{"formula": "Os (osmium)", "sg": "P6/mmm", "case": "no spin", "lab value": "Os (P63/mmc): shear modulus 275.2 GPa (single crystal, Hill average of measured single-crystal constants); Os (hexagonal, P63/mmc): Young's modulus 620 GPa (298 K)", "xc": "r2SCAN meta-GGA", "shear modulus [GPa]": 67, "Young's modulus [GPa]": 187}
{"formula": "NiBrCl", "sg": "Pmn21", "xc": "r2SCAN meta-GGA", "computed band gap [eV]": 1.4}
{"formula": "CoMn2F6", "sg": "P2/m", "xc": "r2SCAN+U", "largest atomic moment [μB]": 4.27, "magnetisation [T]": 0.72, "lead of parallel spins over the best other order [meV per magnetic atom]": -19}
{"formula": "MnCoB2", "sg": "Pmn21", "xc": "r2SCAN meta-GGA", "formation energy [eV per atom]": -0.3}
{"formula": "NaBa2PuO6", "sg": "P21/c", "xc": "r2SCAN, averaged at 300 K", "mean hole mass [mₑ]": 7.31}
{"formula": "AlV2O4", "sg": "I41/amd", "xc": "r2SCAN+U", "density [g/cm³]": 4.53, "energy above competing phases [meV/atom]": -51, "states at Fermi level [per eV per atom]": 0.12}
{"formula": "PH4F", "sg": "R3m", "xc": "r2SCAN+D4", "volume [Å³ per atom]": 11}
{"formula": "CrTiNbO6", "sg": "P42nm", "xc": "r2SCAN+U", "net magnetic moment [μB per atom]": 0.0}
{"formula": "Rb2WO4 (rubidium tungstate)", "sg": "Fd-3m", "xc": "DFT (PBE)", "net magnetic moment [μB per atom]": 0.0}
{"formula": "BiHgS2Cl", "sg": "C2/m", "xc": "vdW-DF3-opt2", "computed band gap [eV]": 1.7}
{"formula": "SrSi6N8", "sg": "Imm2", "xc": "r2SCAN meta-GGA", "density [g/cm³]": 3.47, "energy above competing phases [meV/atom]": -4, "cohesive energy [eV/atom]": 5.84}
{"formula": "OsSb2Te", "sg": "P-1", "xc": "r2SCAN+rVV10", "formation energy [eV per atom]": -0.1}
{"formula": "NbVC2(10-14)", "sg": "R-3m", "xc": "r2SCAN meta-GGA", "work function [eV]": 3.9}
{"formula": "Bi2SnTe4", "sg": "R-3m", "lab value": "formation enthalpy -170.5 kJ/mol (298 K, EMF)", "xc": "r2SCAN meta-GGA", "formation energy [eV per atom]": -0.3}
{"formula": "NbNi2Be3", "sg": "Pmn21", "xc": "r2SCAN meta-GGA", "largest atomic moment [μB]": 0.28, "magnetisation [T]": 0.14, "size of the spin polarisation at Fermi level [%]": 33, "lead of parallel spins over the best other order [meV per magnetic atom]": 5.5}
{"formula": "scheelite-type yttrium phosphate", "lab value": "YPO4 (zircon, I41/amd): bulk modulus 149 GPa (300 K, synchrotron powder XRD)", "xc": "r2SCAN meta-GGA", "bulk modulus [GPa]": 171}
{"formula": "VCl2 (vanadium(II) chloride)", "sg": "P-31c", "xc": "r2SCAN+U+rVV10", "largest atomic moment [μB]": 2.46, "magnetisation [T]": 0.00, "lead of parallel spins over the best other order [meV per magnetic atom]": -77}
{"formula": "LaRhN", "sg": "P4/mmm", "case": "element: H", "xc": "r2SCAN meta-GGA", "mean binding energy of H in the voids [eV per atom]": 0.41, "swelling on filling with H [%]": 3.5, "H atoms taken up per formula unit": 2, "energy above rivals once filled with H [meV per atom]": -44, "volume that each H atom adds [Å³]": 1.0}
{"formula": "ZrNi2Cu", "sg": "Cmcm", "xc": "r2SCAN meta-GGA", "net magnetic moment [μB per atom]": 0.0}
{"formula": "RbK4As2", "sg": "R-3m", "xc": "r2SCAN+rVV10", "net magnetic moment [μB per atom]": 0.0}
{"formula": "TlHg2GaTe4", "sg": "I-42m", "xc": "HSE06 hybrid DFT", "computed band gap [eV]": 0.0}
{"formula": "ordered Rb0.5K0.5FeF3", "sg": "I422", "xc": "r2SCAN+U", "largest atomic moment [μB]": 3.43, "magnetisation [T]": 0.00, "lead of parallel spins over the best other order [meV per magnetic atom]": -35}
{"formula": "ThNi2B2", "sg": "C2/c", "xc": "r2SCAN meta-GGA", "net magnetic moment [μB per atom]": 0.0}
{"formula": "PdGeF8", "sg": "Imm2", "xc": "r2SCAN meta-GGA", "energy to give off F2 [eV per molecule]": 1.76, "mass that the first step gives off as F2 [%]": 5.7}